Co₂B (dicobalt boride) (I4/mcm, no. 140) / LDA / calculated E_g 0.00 eV [experiment: band gap = 0 eV (a metal, no gap)]
YAlO₃ (yttrium orthoaluminate) (Imma, no. 74) / WC / calculated E_g 4.27 eV
(101̄1) hcp rhodium surface, slab thickness = 10.3 Å / optB88-vdW / calculated E_g 0.00 eV [experiment: bulk Rh (phase not stated): band gap = 0 eV (a metal, no gap)]
(110) HfNbC₂ surface (P4/mmm, no. 123), slab thickness = 6.9 Å / LDA / calculated E_g 0.00 eV
HfO₂ (hafnium oxide), (101) film, with a thickness of about 9 Å / LDA (VWN) / calculated E_g 4.13 eV
CoAg (P-6m2) / SCAN / calculated E_g 0.00 eV
CdZnTe2 (P3m1), (11-20) surface, 6.6 Å film / HSE06 / calculated E_g 2.73 eV
ordered Ge₀.₅Sn₀.₅O₂ (Pmn2₁, no. 31) / PBE / calculated E_g 0.79 eV
(112̄0) GaAlNP surface (P3m1, no. 156), slab thickness = 3.5 Å / HSEsol / calculated E_g 3.31 eV
Al4N3P (P3m1) / PBE+D3(BJ) / calculated E_g 0.00 eV
(110) TaTiC₂ surface (P4/mmm, no. 123), slab thickness = 11.0 Å / PBE / calculated E_g 0.00 eV
MgCdZn2O4 (Amm2) / r2SCAN0+D4 / calculated E_g 3.20 eV
WN (tungsten mononitride) (P6₃mc, no. 186), (101̄0) facet, slab thickness = 5.1 Å / rev-vdW-DF2 / calculated E_g 0.00 eV
Hf₂ZrS₆, sheet / PBE / calculated E_g 1.25 eV
(101̄0) wurtzite gallium phosphide surface, slab thickness = 16.8 Å / PBE0@PBE / calculated E_g 2.79 eV [experiment: GaP (P63mc): band gap = 2.19 eV (nanostructure, film, 10 K, photoluminescence excitation)]
(110) vacancy-ordered double perovskite cesium hexachlorostannate surface (Fm3̄m, no. 225), slab thickness = 14.6 Å / PBEsol / calculated E_g 2.64 eV [experiment: bulk Cs2SnCl6 (vacancy-ordered double perovskite, Fm-3m): band gap = 3.9 eV]